DFT results

At the PET-MAD-S 1.6 (machine-learned potential) level, zinc-blende CdSe shows an average volume per atom of 29 Å³ per atom. In the lab, CdSe (P63mc) shows a volume of 28.05 Å³/atom (diffraction).
According to PET-OMAD-S (machine-learned potential), the (010) facet of Ga<sub>2</sub>In<sub>3</sub>As<sub>5</sub> (Cm, no. 8) (6.4 Å thick film) has an E<sub>surf</sub> of 0.6 J m-2.
According to HSE06, MoSn3O8 (Cmmm) has a largest atomic spin magnetic moment of 1.058 μ_B.
According to LDA, the (010) facet of AlCu<sub>2</sub>ScO<sub>4</sub> (C2/m, no. 12) (7.6 Å thick film) has an electron affinity χ of 2.7 eV.
According to PBE+D3, La₄SeSO₁₂ (C2, no. 5) (remark: doubtful: it includes the strain energy of another functional's geometry) has a formation enthalpy of -2.6 eV atom⁻¹.
At the PBEsol level, the (11-20) surface of InGaO3 (R3c) (10.5 Å film) shows an electron affinity χ of 5.6 eV.
At the Tersoff (force field) level, the (11-20) facet of SiC (P3m1, no. 156) (4.6 Å thick film) shows an E<sub>surf</sub> of 2.3 J m-2. In experiments on SiC (phase not stated), the mean surface energy is 2.8 J/m² (ceramic).
According to PBEsol, the (10-11) facet of FeNi (R-3m, no. 166) (4.3 Å thick film) has a density of electronic states g(E) within roughly 0.2 eV on either side of the Fermi level of 1.209 states/eV per atom, an electron spin polarization in an energy window around E<sub>F</sub> of -68.80 % and a largest atomic spin magnetic moment of 2.774 μ_B.
According to PBEsol, the (11-20) facet of GeSi<sub>3</sub>C<sub>3</sub>Sn (R3m, no. 160) (6.7 Å thick film) has a mean nearest-neighbour distance of 1.937 Å, a film thickness t from the outermost nuclear positions of 6.997 Å and a shortest interatomic distance of 1.780 Å.
According to r²SCAN+D3(BJ)-ATM, N-site S (SN) (site 2 of 3) in InSc<sub>4</sub>YN<sub>6</sub> (C2, no. 5) (sublattice concentration 1/18) has a calculated max. energy gap near E<sub>F</sub> of 1.190 eV and a calculated energy gap between occupied and unoccupied states of 0.000 eV.
According to LDA, a neutral vacancy on the Mg sublattice (VMg) (site 2 of 2) in Mg<sub>2</sub>GeHfO<sub>6</sub> (R3, no. 146) (40-site supercell, all Δμ = 0 relative to the elemental phases) (remark: doubtful: it includes the strain energy of another functional's geometry) has a ΔE<sub>f</sub> of 9.5 eV.
According to PBE+D3(BJ), a 2D sheet of Sb<sub>2</sub>Te<sub>3</sub> (Pnma, no. 62) (2-layer slab) has a cleavage energy E<sub>cl</sub> of 0.5 J m-2.